First-principles data

SrPdSiGe2 (space group Fmm2) was studied in WC, where its cell volume per atom equals 19.6 A^3/atom.
Within LDA, NaSr2NSe (space group P4/mmm, tetragonal) is found to have a cell volume per atom of 22.7 A^3/atom.
Within PBEsol, IrPS (space group P2_13, cubic) (uniaxial strain ∥ [001]: +1.2%) is found to have a cell volume per atom of 15.0 A^3/atom.
Within rSCAN, the Zr-Pt-Al compound ZrPtAl (space group P-62m, hexagonal) (remark: doubtful: it relaxed to a cell whose proportions differ from the given one's by over 8%) is found to have a cell volume per atom of 17.7 A^3/atom.
bcc metallic lithium (uniaxial strain ∥ [001]: +1.2%) was studied in HISS, where its cell volume per atom equals 21.3 A^3/atom. Experimentally, unstrained Li (Im-3m) has a volume of 21.05 Å³/atom (20 K, diffraction).
Within PET-OMAD-S (machine-learned potential), the Zr-Nb-V compound ZrNbV4 (space group F-43m, cubic) is found to have a cell volume per atom of 15.3 A^3/atom.
rubidium indium molybdate (space group P-3m1, trigonal) was studied in PBEsol, where its cell volume per atom equals 18.8 A^3/atom. Experiment gives RbInMo2O8 (P-3m1) a volume of 18.62 Å³/atom (diffraction).
Within HSE06, strontium zinc tungstate (space group I4/m, tetragonal) is found to have a cell volume per atom of 12.5 A^3/atom. Measurements on Sr2ZnWO6 (Fm-3m) find a volume of 12.59 Å³/atom (diffraction).
indium gallium aluminum antimonide (InGa3AlSb5) (space group R3m, rhombohedral) (+2% (0001) biaxial strain) was studied in PBEsol, where its cell volume per atom equals 30.7 A^3/atom.
Within HSE06, Zr3Al (space group P63/mmc) is found to have a cell volume per atom of 21.1 A^3/atom. In experiments on Zr3Al (Pm-3m), the volume is 21.18 Å³/atom (diffraction).
Within PBEsol, yttrium ruthenium palladium silicide (YRuPdSi2) (space group I-4m2, tetragonal) is found to have a cell volume per atom of 16.2 A^3/atom.
Within rSCAN, the Ta-Nb-Cu-Ni compound TaNbCuNi (space group P4mm, tetragonal) is found to have a cell volume per atom of 14.6 A^3/atom.
Within PBEsol+D3(BJ), cesium gold oxide (CsAuO2) (space group C2/m, monoclinic) (remark: doubtful: it relaxed to a cell whose proportions differ from the given one's by over 8%) is found to have a cell volume per atom of 18.9 A^3/atom.
the Mn-Pd compound Mn7Pd (space group Im-3m, cubic) was studied in r2SCAN, where its cell volume per atom equals 15.6 A^3/atom.
Within r2SCAN, calcium copper arsenide (CaCuAs) (space group P4/nmm, tetragonal) is found to have a cell volume per atom of 19.4 A^3/atom.
lithium cadmium gallium telluride (LiCd2GaTe4) (space group I-42m, tetragonal) was studied in HSE06, where its cell volume per atom equals 32.7 A^3/atom.